When antifluorite Rb2O in Fm-3m is calculated with mBEEF, the volume is 26.8 A^3/atom. In experiments on Rb2O (Fm-3m), the volume is 25.52 Å³/atom (diffraction).
We ran GGA-PBEsol on CaZn<sub>3</sub>In in I4mm (keeping the BaZn<sub>3</sub>In lattice) and found that its electronic DOS in a window of about ±0.2 eV centered on the Fermi energy is 0.463 states/eV per atom.